When the (11-20) facet of NiCo2SiGe (P-6m2) (3.8 Å thin film) is calculated with vdW-DF, the density of states within about 0.2 eV of the Fermi energy is 1.008 states/eV per atom.

When Al5GaN6 (P31m) is calculated with GGA-PBEsol, the transverse sound velocity v_t of the polycrystalline aggregate is 5.570 km s⁻¹ and the elastic-constant Debye temperature T_D is 838.2 K.

When Sn substituting for Si in MoGeSi (I4mm) (1 in 9) is calculated with GGA-PBEsol, the density of states within about 0.4 eV of the Fermi energy is 0.192 states/eV per atom.

We ran GGA-PBEsol on the (110) facet of SnSeS (Imma) (8.0 Å thin film) and found that its nearest-neighbor distance averaged over all atoms is 2.557 Å, its geometric slab thickness excluding atomic radii is 5.958 Å and its min. internuclear distance is 2.475 Å.

We ran PET-MAD-S 1.6 (machine-learned potential) on the (110) facet of ordered RbCl0.5Br0.5 (P4/mmm) (11.6 Å thin film) and found that its surface energy σ is 0.2 J m⁻².

When LaSiGeTaO8 (I-4m2) is calculated with GGA-PBE, the electron effective mass m* is 0.61 m0.

When a P(B)^0 center (site 1 of 4) in B6N5P (R3) (48-atom cell, chemical potentials of the pure elements) is calculated with SevenNet-l3i5 (machine-learned potential), the formation enthalpy is 4.5 eV.

We ran r²SCAN on a vanadium atom occupying a Hf lattice site in ordered Hf0.5Ti0.5S2 (Cmmm) (1 out of 4) (remark: doubtful) and found that its total spin magnetic moment of the cell is 0.198 μB and its highest spin moment of any atom is 0.161 μB.

When the (001) facet of PdNi4 (C2/m) (10.6 Å thin film) is calculated with r²SCAN, the surface energy σ is 2.6 J m⁻².

We ran HSE06@PBE on the (11-20) facet of Ga2AlP3 (P3m1) (7.7 Å thin film) and found that its IP is 6.0 eV.

When a neutral As vacancy (next to 1 As, 1 Os and 2 Ru) in OsRuAs4 (P2/m) (24-atom cell) is calculated with SCAN, the calculated widest band gap in the vicinity of the Fermi level is 0.313 eV and the calculated E_gap (HOMO-LUMO) is 0.000 eV.

We ran GGA-PBEsol on sulvanite-type Cu3VSe4 and found that its a-axis lattice constant is 5.519 Å. When it is measured, a = 5.571 Å (295 K, combined Rietveld refinement of X-ray and neutron powder diffraction).

We ran optB88-vdW on Ga7FeSe8 (P3m1) (close dopant pair) (remark: doubtful: the moment doesn't fit the electron count, so bands are partly filled on this k-mesh) and found that its calculated widest band gap in the vicinity of the Fermi level is 0.216 eV and its calculated E_gap (HOMO-LUMO) is 0.000 eV.

We ran PBEsol+U on the (110) facet of NbFeSb (F-43m) (8.4 Å thin film) (remark: doubtful: it includes the strain energy of another functional's geometry) and found that its surface energy σ is 2.2 J m⁻².

When the (110) facet of CoNi3B2 (Fmm2) (7.2 Å thin film) is calculated with GGA-PBEsol, the surface energy σ is 2.8 J m⁻².

We ran DFT-LDA on the (0001) facet of hcp Rh (19.5 Å thin film) (remark: doubtful: it includes the strain energy of another functional's geometry) and found that its surface energy σ is 2.6 J m⁻².

We ran RPBE on TlBiS2 (R-3m) (+1.5% biaxial strain in the (0001) plane) and found that its calculated widest band gap in the vicinity of the Fermi level is 0.481 eV and its calculated E_gap (HOMO-LUMO) is 0.481 eV. In experiments on unstrained TlBiS2 (R-3m), the band gap is 0.4 eV.

We ran PET-OMat-S (machine-learned potential) on MnP-type VS and found that its formation energy from the elements is -0.9 eV per atom. When VS (B8, P63/mmc) is measured, the formation enthalpy is -188 kJ/mol (298 K).

When the (010) facet of W2Mo (Fmmm) (11.1 Å thin film) is calculated with GGA-PBE, the E_vac − E_F is 4.7 eV.

We ran r2SCAN+D3(BJ) on the (010) surface of AlNbO4 (Pbcn) (16.9 Å film) and found that its IP is 7.1 eV.

We ran GGA-PBE on Ca4PAsI2 (C2/m) and found that its volume per atom is 31 Å^3/atom.

When WSTe (P-3m1) is calculated with rev-vdW-DF2, the a-axis lattice constant is 3.354 Å, the unit cell dimension c is 13.32 Å, the calculated density is 8.791 g/cc, the nearest-neighbor distance averaged over all atoms is 2.538 Å and the mean interlayer spacing ⟨d⟩ is 6.659 Å.

When the (010) facet of Ta4V (Fmmm) (6.9 Å thin film) is calculated with GGA-PBEsol, the E_vac − E_F is 4.8 eV.

We ran r²SCAN on β-NaFeO2-type LiGaS2 and found that its calculated direct gap E_g,dir is 3.563 eV. In the lab, it shows a band gap of 4.15 eV (orthorhombic Pna21, single crystal, optical absorption).